DFT results

formula	symmetry	system	experiment	method	remark	result
tetragonal AuInSe2	I-42m	-	-	hybrid DFT (HSE06)	-	calculated least direct gap 2.72 eV
hexagonal NaNbS2	P-6m2	-	-	r²SCAN+rVV10	-	formation energy -1.43 eV per atom
hexagonal yttrium fluoride (YF3)	P63/mmc	-	YF3 (Pnma): volume = 11.95 Å³/atom (diffraction)	optB86b-vdW	-	volume 14.1 Å³ per atom
monoclinic LaH(CN2)	P21/m	-	-	r²SCAN, on the structure from r²SCAN+rVV10	-	electronic permittivity in r2SCAN 4.77
triclinic cesium fluorochromate (CsCrO3F)	P-1	-	-	DFT (r2SCAN)	-	formation energy -2.21 eV per atom
triclinic KMoCl4	P-1	-	-	r²SCAN+rVV10	-	volume 25.6 Å³ per atom
Cs2NaFeCl6 double perovskite	Fm-3m	-	ordered moment = 3.4 μB (for Fe, 1.5 K, neutron powder diffraction)	DFT (PBE)	-	largest atomic moment 3.87 μB; magnetisation 0.00 T; lead of parallel spins over the best other order -9 meV per magnetic atom
rhombohedral CaEu3PdN2	R3m	-	-	DFT (r2SCAN)	-	formation energy -0.86 eV per atom
tetragonal Na4SiSe4	P-421c	-	-	DFT (PBE)	-	density 3.05 g/cm³; energy above competing phases -6 meV/atom; cohesive energy 3.12 eV/atom
triclinic KVMoO6	P-1	-	-	hybrid DFT (HSE06)	-	calculated band gap 4.26 eV
CsK3B12H32	Pmm2	-	-	G0W0 with spin-orbit coupling	-	calculated band gap 8.76 eV
trigonal LuAgSe2	P-3m1	-	LuAgSe2 (orthorhombic, AgErSe2 type, P212121): density = 7.64 g/cm³ (X-ray density)	DFT (r2SCAN)	-	density 7.84 g/cm³; energy above competing phases 10 meV/atom; cohesive energy 4.41 eV/atom
orthorhombic LaCrOS2	Pnma	-	-	DFT (PBE)	-	formation energy -1.94 eV per atom
cubic LiPrSn	F-43m	-	-	DFT (r2SCAN)	4f moments left out	magnetic moment 0.00 μB per atom
cubic sodium trifluoroberyllate (NaBeF3)	P213	gap: HSE06	-	the Bethe-Salpeter equation (on r²SCAN's bands)	-	binding energy of the lowest singlet exciton by the Bethe-Salpeter equation 2.310 eV; height of the first bright exciton above the lowest singlet 477 meV; total oscillator strength of the first bright exciton 5.83 per nm³; best-polarised oscillator strength of the first bright exciton 5.8 per nm³; height of the lowest singlet exciton above the lowest triplet 207.5 meV
rhombohedral RbCrS2	R-3m	start: HSE06	-	DFT (HSE06)	-	band gap of the HSE06 run from which G0W0 starts 2.49 eV
orthorhombic MgMnVTe3	Pmmn	double counting: following, kelvin: 600	-	PBEsol+DMFT at 600 K	-	magnetic ions' share of the states at the poorer edge of the gap by DMFT, taken as 0 if there is no gap or a wide band sets it 0.0 %
rhombohedral BiZrO3F3	R3	no spin	-	DFT (r2SCAN)	-	bulk modulus 31 GPa
hexagonal ThIrSi	P63/mmc	-	-	DFT (r2SCAN)	-	volume 20.8 Å³ per atom
monoclinic Tl2CuAuS2	C2/m	-	-	r²SCAN+rVV10	-	magnetic moment 0.00 μB per atom
orthorhombic YZnAl	Cmcm	-	-	DFT (r2SCAN)	-	formation energy -0.47 eV per atom
rhombohedral Li4B3N3Se2	R32	-	-	DFT (r2SCAN)	-	volume 15.0 Å³ per atom
orthorhombic germanium disulfide (GeS2)	Fdd2	-	GeS2 (P21/c): formation enthalpy = -125 kJ/mol, or -0.431 eV per atom (at 298 K, by fluorine bomb calorimetry)	HSEsol	-	formation energy -0.40 eV per atom
tetragonal Sr2Mn2CuAs2O2	I-4m2	-	-	DFT (r2SCAN)	-	density 5.75 g/cm³; energy above competing phases -31 meV/atom; cohesive energy 4.42 eV/atom; states at Fermi level 0.14 per eV per atom